rhombohedral bismuth(III) telluride (Bi2Te3) [R-3m], 2D slab, 1 monolayer by DFT-HSE06 => computed band gap 1.49 eV [experiment: Bi2Te3 (rhombohedral tetradymite, R-3m): band gap = 0.14 eV (film, 10 layers, 300 K, ARPES)]
rhombohedral ordered Cd0.5Hg0.5Te [R3m], (11-20) facet, 7.1 Å thick film by DFT-PBE => ionization potential 5.12 eV
tetragonal ordered MgS0.5Se0.5 [P-4m2], neutral S self-interstitial, calculated in a cell of 32 atoms by DFT-PBE => computed widest gap near the Fermi level 2.424 eV, computed gap between filled and empty levels 2.424 eV
Ga2AlPAs2 [I-4m2], neutral Al vacancy, under +2% of biaxial strain in the (001) plane (on the ordered crystal's own axes), 30-atom cell by DFT-PBE (remark: doubtful: the moment doesn't fit the electron count, so bands are partly filled on this k-mesh) => net spin moment of the cell 0.699 μB, largest spin moment on one atom 0.051 μB